First-principles data

When Cu5O2(AsO4)2 (P-1) is calculated with r2SCAN+U, the volume is 11.9 Å³/atom.

We ran r2SCAN+D4 on the (11-20) facet of zirconium tungsten molybdate (ZrWMoO8) (No. 156) and found that its surface energy is 0.94 J/m2.

When the (111) facet of fluorite-type strontium chloride (No. 225) is calculated with r2SCAN+rVV10, the ionization potential is 7.58 eV.

We ran r2SCAN+rVV10 on the (21-31) facet of intermetallic MgAl5 (No. 191) (remark: perhaps lowered by a distortion) and found that its surface energy is 0.84 J/m2.

We ran r²SCAN on Ba8Ta7TcO16N8 (No. 99) and found that its computed band gap is 0.92 eV.

We ran HSE on AlI3Cl6 (No. 15) and found that its computed band gap is 2.56 eV.

When the (112) facet of palladium aluminum silicide (Pd4AlSi) (No. 62) is calculated with r²SCAN, the surface energy is 1.60 J/m2.

We ran HSE on barium hexathiohypodiphosphate (Ba2P2S6) (No. 14) and found that its formation energy is -1.32 eV/atom.

We ran r²SCAN on the (210) surface of CaMgF4 (P21/c) and found that its surface energy is 0.60 J/m2.

When the (111) surface of L12 AgAu3 (Pm-3m) is calculated with r²SCAN, the surface energy is 0.91 J/m2.

When K2ZnGe2O6 (No. 20) is calculated with r²SCAN, the electronic permittivity by r2SCAN is 2.83.

When strontium tellurate (SrTeO4) (No. 60) (ion: O, by: vacancy, directions: 3) is calculated with r2SCAN (on a learned potential's structures, which DFT didn't relax again where its forces were small, with any size correction from that potential's own relaxations) (remark: here with no correction for the supercell's size), the migration barrier for O by vacancies in all three directions is 3.11 eV.

When the (01-12) surface of Dy2Fe12Al5 (R3m) is calculated with r²SCAN, the surface energy is 1.96 J/m2.

We ran r²SCAN on sodium barium silicide (Na2BaSi4) (No. 46) and found that its shear modulus is 16 GPa and its Young's modulus is 41 GPa.

When iron diboride (FeB2) (No. 62) is calculated with r2SCANh, the volume is 7.0 Å³/atom. Experimentally, FeB2 (P6/mmm) has a volume of 8.12 Å³/atom (diffraction).

We ran GGA-PBEsol on intermetallic Zr5CuIn3 (No. 189) and found that its volume is 20.8 Å³/atom.